DFT results

Ag₃F₇Mn₂ in No. 139 by r²SCAN+U → ρ 5.49 g/cm3, energy relative to the most stable decomposition products 97 meV/atom
BrCl₂Ir in No. 12 by r²SCAN+rVV10 → ρ 6.08 g/cm3, energy relative to the most stable decomposition products 2 meV/atom, cohesive energy per atom 3.56 eV atom⁻¹
soluble anhydrite (CaO₄S) in No. 180 by r2SCAN meta-GGA → bulk modulus K 66 GPa; vs experimental value: CaO4S (anhydrite): bulk modulus = 54.9 GPa (298 K, adiabatic, isotropic average)
CsH₈Tc in No. 12 by r2SCAN meta-GGA → mean atomic volume 15.2 Å^3/atom
AgFr₂S₄Ta in No. 70 by HSEsol → mean atomic volume 33.2 Å^3/atom
Co₃Mn₂Ni₉P₇ in No. 174 by r2SCAN meta-GGA (remark: the magnetic order is undecided) → net magnetization 0.24 μB per atom
matlockite-type BaClF by r²SCAN+rVV10 → formation energy per atom -3.71 eV atom⁻¹
trirutile F₆FeLiMg in No. 102 by GGA-PBE → net magnetization 0.00 μB per atom
Pt4Cd3Zn in P4/mmm by r2SCAN meta-GGA → theoretical energy band gap 0.00 eV
BeP₂Si in No. 33 by r2SCAN meta-GGA → net magnetization 0.00 μB per atom
AlCu₂YZr in No. 136 by r2SCAN meta-GGA → theoretical energy band gap 0.00 eV
BiBrLa₄O₄ in No. 74 by r2SCAN meta-GGA → net magnetization 0.00 μB per atom
alpha-MnS in Fm-3m by r²SCAN+rVV10 → net magnetization 0.00 μB per atom
ClP₈ in No. 12 by r²SCAN+rVV10 → mean atomic volume 21.0 Å^3/atom
Ag2HgI4 in I-4 by r²SCAN+D4 → net magnetization 0.00 μB per atom
Ag₂S₃Te in No. 2 by r²SCAN+rVV10 → formation energy per atom -0.06 eV atom⁻¹
KRh4O8 in I4/m by GGA-PBE → net magnetization 0.16 μB per atom
Br₇La₃ in No. 229 by r²SCAN+U → mean atomic volume 31.3 Å^3/atom
Ag₂Cs₂F₁₃ in No. 5 by r2SCAN meta-GGA → formation energy per atom -1.40 eV atom⁻¹
CuLiSc₂Se₄ in No. 12 by r²SCAN+rVV10 → formation energy per atom -1.52 eV atom⁻¹
Al₂BaS₂Se₂ in No. 5 by HSE06 hybrid DFT → net magnetization 0.00 μB per atom
Co₄NiPt in No. 11 by r2SCAN meta-GGA → net magnetization 1.44 μB per atom
AlCV₂ MAX phase by r2SCAN meta-GGA → shear elastic modulus 139 GPa, elastic modulus 333 GPa; vs experimental value: shear modulus = 116 GPa (polycrystal, ultrasonic speeds of sound), Young's modulus = 235 GPa
B2O3 in Pbcn, no spin by r2SCAN meta-GGA → mean atomic volume 7.5 Å^3/atom; vs experimental value: B2O3 (P3121): volume = 9.05 Å³/atom (diffraction)
BeMgRh in No. 62 by GGA-PBE → net magnetization 0.00 μB per atom
Cd₂CsSb₃Zn₂ in No. 194 by r²SCAN+rVV10 → shear elastic modulus 16 GPa, elastic modulus 42 GPa
HoMo2Ru4Ge2 in P4/mmm by GGA-PBE (remark: 4f moments left out) → net magnetization 0.00 μB per atom
Cr₄Er₂Li₂O₁₅ in No. 1 by r²SCAN+U → formation energy per atom -2.28 eV atom⁻¹
Li₄S₃Zn in No. 156 by r2SCAN meta-GGA → ρ 2.34 g/cm3, energy relative to the most stable decomposition products 100 meV/atom, cohesive energy per atom 3.35 eV atom⁻¹
CuO₄Re in No. 2, nonmagnetic calculation by r2SCAN meta-GGA → mean atomic volume 33.3 Å^3/atom
Br₅Cs₂Pd in No. 139 by HSEsol → net magnetization 0.00 μB per atom
MnPt₂Zn in No. 123 by r2SCAN meta-GGA → mean atomic volume 14.5 Å^3/atom